Simulation summary

Experiment gives C6H8ClNO3 (P21/c) a volume of 10.65 Å³/atom (298 K, diffraction).
Q: What does r²SCAN+rVV10 give for monoclinic C$_6$H$_8$ClNO$_3$ (#14)?
A: The average volume per atom is 10 Å3/atom.

Q: What does r2SCAN give for orthorhombic Mn$_2$Pt$_5$Zn (#55)?
A: The average volume per atom is 15 Å3/atom.

Q: What does r2SCAN give for tetragonal ScZrIr$_2$ (#123)?
A: The average volume per atom is 17 Å3/atom.

Experimentally, K2ZnSn2Se6 (P4/ncc) has a volume of 29.55 Å³/atom (293 K, diffraction).
Q: What does r²SCAN+rVV10 give for tetragonal K$_2$ZnSn$_2$Se$_6$ (#130)?
A: The average volume per atom is 30 Å3/atom.

Task: estimate the r2SCAN result for monoclinic HfZr$_2$Fe (#12).
Answer: average volume per atom 20 Å3/atom

Q: What does r2SCAN give for monoclinic Hf$_4$BSe$_5$ (#12)?
A: The average volume per atom is 21 Å3/atom.

Task: estimate the r²SCAN+U result for tetragonal Li$_2$PuCl$_6$ (#136).
Answer: average volume per atom 24 Å3/atom

Task: estimate the r2SCAN result for orthorhombic Hf$_3$Rh$_2$PdGaAl$_2$ (#38).
Answer: average volume per atom 17 Å3/atom